Calculated properties

compound & symmetry & case & theory & remark & result & experimental value \\
\hline
tetragonal Cs2AgAuCl2Br4 & I4/mmm, #139 & (100) slab, 7.5 Å film & r²SCAN & - & VBM depth below vacuum 6.46 eV & - \\
orthorhombic CsRbIrClBr5 & Imm2, #44 & - & AM05 & doubtful: the smearing may have much effect on the result & spin polarisation near the Fermi level -30.43 %; highest spin moment of any atom 0.623 Bohr magnetons & - \\
orthorhombic CaSn2Te3 & Immm, #71 & - & PET-OMat-S (machine-learned potential) & without LO-TO splitting & highest phonon wavenumber at q = 0 (without LO–TO splitting) 155 1/cm & - \\
cubic platinum(IV) sulfide & Fd-3m, #227 & neutral Pt vacancy defect (VPt), 24-atom cell, S-rich & HSE06 & doubtful: the cell, or its vacuum, may be too small for this result & formation enthalpy 3.12 eV & - \\
Zr2Ag3 & P4/nmm & (100) surface, 3.5 Å film & mBEEF & - & DOS within ~0.2 eV of E_F 0.902 states/eV per atom & - \\
rhombohedral Al5P2As2Sb & R3m, #160 & (11-20) slab, 4.0 Å film & HSE06 & - & calculated direct band gap 2.639 eV & - \\
orthorhombic NiPtAl & Pnma, #62 & - & HSE06 & doubtful: it includes the strain energy of another functional's geometry & E_f -0.84 eV/atom & - \\
cubic Mn3Pt & Pm-3m, #221 & (311) slab, 6.5 Å film & HSEsol & - & calculated band gap 0.00 eV & bulk Mn3Pt (cubic L1_2, Pm-3m): band gap 0 eV (metallic, no gap) \\